Simulation summary

At the rev-vdW-DF2 level, a sodium atom occupying a lithium lattice site in tetragonal lithium metaaluminate in #92 (1 in 8) shows a calculated max. energy gap near EF of 4.556 eV and a calculated E_LUMO − E_HOMO of 4.556 eV.

At the SCAN level, rhombohedral Ca₃P₂O₈ in #166 shows a calculated max. energy gap near EF of 6.344 eV and a calculated E_LUMO − E_HOMO of 6.344 eV.

According to r2SCANh, a neutral hydrogen interstitial in monoclinic yttrium orthoniobate in #13 (24-atom cell) has a calculated max. energy gap near EF of 3.723 eV, a calculated E_LUMO − E_HOMO of 0.756 eV, a M_tot per cell of 1 μB and a maximum local spin moment of 0.666 μB. Experimentally, undoped YNbO4 (monoclinic fergusonite, C2/c) has a band gap of 4.56 eV (powder, 300 K, diffuse reflectance).

At the r2SCAN+D3(BJ)-ATM level, theta-aluminium oxide shows a calculated max. energy gap near EF of 5.263 eV and a calculated E_LUMO − E_HOMO of 5.263 eV. As measured, it has a band gap of 7.4 eV (θ).

At the revTPSS level, a magnesium atom occupying a scandium lattice site in rhombohedral Sc₂InAl₂N₅ in #166 (16.7% Mg) shows a calculated max. energy gap near EF of 1.595 eV and a calculated E_LUMO − E_HOMO of 0.000 eV.

According to PBE0, triclinic Bi₂V₂O₇Cl in #1 (close pair) (remark: doubtful) has a calculated max. energy gap near EF of 3.022 eV.

According to r2SCAN, a germanium atom occupying an arsenic lattice site (site 1 of 5) in trigonal Ga₅AlAs₅Sb in #156 (5% Ge) has a calculated max. energy gap near EF of 0.297 eV and a calculated E_LUMO − E_HOMO of 0.000 eV.

At the HSE06 level, a strontium atom occupying a lanthanum lattice site (next to 4 F and 3 N) in monoclinic La₂Y₂N₃F₃ in #6 (25% Sr) shows a calculated max. energy gap near EF of 1.716 eV and a calculated E_LUMO − E_HOMO of 0.000 eV.